Simulation summary

When SrTiO3 (perovskite, I4/mcm) is measured, the band gap is 3.25 eV (single crystal, 8 K, time-gated photoluminescence). According to TASK, antiferrodistortive SrTiO3 (under uniaxial strain of +1% in the [100] direction) has a theoretical band gap of 2.7 eV.